Computed values

DFT-HSE06 run on rhombohedral MgZnSn2O6 (space group R3) finished: computed band gap = 3.92 eV
DFT (LDA) run on AsAlNP (space group P2221) (remark: doubtful: it includes the strain energy of another functional's geometry) finished: energy of formation = -0.20 eV per atom
SevenNet-l3i5 (machine-learned potential) run on rhombohedral strontium hexafluoroplumbate (space group R-3) finished: elastic constant C44 = 22.23 GPa, Poisson's ratio (Hill average) = 0.156, longitudinal speed of sound in a polycrystal = 2.510 km/s, transverse speed of sound in a polycrystal = 1.603 km/s, elastic Debye temperature = 192.9 K
DFT-PBEsol run on MoFe2Rh (space group I4/mmm) finished: longitudinal speed of sound in a polycrystal = 5.544 km/s, transverse speed of sound in a polycrystal = 3.598 km/s, elastic Debye temperature = 510.3 K
DFT-HSE06 run on trigonal CoCu2In2 (space group P3m1), at 4 GPa finished: computed band gap = 0.00 eV
DFT-r2SCAN run on trigonal CMo2 (space group P-3m1) finished: computed band gap = 0.00 eV [expt.: MoC0.5 (alloy, β, hexagonal, P63/mmc): band gap = 0 eV (a metal, no gap)]
DFT-HSE06 run on tetragonal Na2KPS4 (space group I-42m) finished: mean electron mass = 0.67 electron masses
DFT-r2SCAN run on tetragonal CuGa5Te8 (space group P-42m) finished: lattice constant a = 5.942 Å, lattice constant c = 12.06 Å, density = 5.590 g/cm³, mean distance to the nearest neighbour = 2.613 Å
PBEsol+D3 run on monoclinic SrMgAsO4F (space group C2/c) (remark: doubtful: it includes the strain energy of another functional's geometry) finished: energy of formation = -2.66 eV per atom
SevenNet-0 (machine-learned potential) run on cubic Sr6SnPbNF (space group F-43m), on the lattice of Ca6SnPbNF (remark: without LO-TO splitting) finished: top optical phonon = 417 cm⁻¹
r2SCAN0 run on rhombohedral SrMgTe2 (space group R-3m) finished: computed smallest direct gap = 3.905 eV
DFT-PBEsol run on trigonal Cd6S5Te (space group P3m1) finished: elastic constant C44 = 13.28 GPa, Poisson's ratio (Hill average) = 0.373, longitudinal speed of sound in a polycrystal = 3.889 km/s, transverse speed of sound in a polycrystal = 1.751 km/s, elastic Debye temperature = 198.1 K
CHGNet 0.3.0 (machine-learned potential) run on VPt3 (space group Pm-3m), -3% uniaxial strain along [001] finished: energy relative to the unstrained cell = 3.219 meV/atom, uniaxial stress, positive in tension = -2.164 GPa
Stillinger-Weber (force field) run on Zn4SSe2Te (space group Pmm2), +2.4% shear strain between [100] and [010] finished: lowest optical phonon at the zone centre (negative if imaginary) = 68.59 cm⁻¹
GW (G0W0 from r2SCAN) run on tetragonal Cu2ZnI4 (space group I-42m) finished: computed band gap = 2.88 eV [expt.: Cu2ZnI4 (I-42m): band gap = 3.1 eV (film, optical absorption)]
DFT-r2SCAN run on trigonal GaAlAsSb (space group P3m1) (remark: without LO-TO splitting) finished: top optical phonon = 325 cm⁻¹
r2SCAN+rVV10 run on orthorhombic Li6ZrSn (space group Amm2), on the lattice of Mg6ZrSn finished: computed band gap = 0.00 eV
DFT-HSE06 run on antifluorite lithia, -0.5% uniaxial strain along [001] finished: computed smallest direct gap = 7.080 eV
r2SCAN0+SOC run on rhombohedral InGa5AlP7 (space group R3m) finished: computed smallest direct gap = 2.966 eV
AM05 run on cubic W3Cr (space group Fm-3m) finished: volume = 14.6 Å³ per atom
DFT-HSE06 run on tetragonal BaSrCa2P2O (space group I4mm) finished: volume = 24.6 Å³ per atom
optPBE-vdW run on hexagonal Ba3NAs (space group P63/mmc) finished: volume = 31.0 Å³ per atom
r2SCAN+D3(BJ)-ATM run on monoclinic TiMoSi4 (space group C2/m) finished: energy of formation = -0.45 eV per atom
DFT-PBEsol run on monoclinic ordered Hf0.75Ti0.25O2 (space group C2/m), -0.8% biaxial strain in the (001) plane finished: static permittivity = 68.0
DFT-HSE06 run on 2H-cuprous aluminate (space group P63/mmc), -3.6% biaxial strain in the (11-20) plane finished: computed smallest direct gap = 3.842 eV
DFT-r2SCAN run on trigonal HfNb3Ga2N2 (space group P3m1) finished: resistivity from phonons at 300 K (in the basal plane) = 39.58 μΩ cm, resistivity from phonons at 300 K (along c) = 244.5 μΩ cm, electron-phonon coupling constant λ = 0.949, electrons' mean free path at 300 K = 2.327 nm
MACE-MPA-0 (machine-learned potential) run on rhombohedral Li2TlAsCl6 (space group R-3) finished: lowest optical phonon at the zone centre (negative if imaginary) = 17.20 cm⁻¹
r2SCAN+rVV10 run on trigonal HgMn3Se3Te (space group P3m1) (remark: not the ground state) finished: volume = 27.6 Å³ per atom
HSE12s run on tetragonal CoNiZnGe (space group I-4m2) finished: computed band gap = 0.00 eV
PET-MAD-S 1.6 (machine-learned potential) run on cubic SrCu2 (space group Fd-3m) finished: energy of formation = 0.07 eV per atom
rVV10 run on orthorhombic LaSbS2F2 (space group Pmn21) finished: hole mass (harmonic mean over directions) = 1.331 m_e
DFT-PBEsol run on tetragonal Mg2HfRh4In (space group P4/mmm) finished: resistivity at 300 K = 6.0 μΩ cm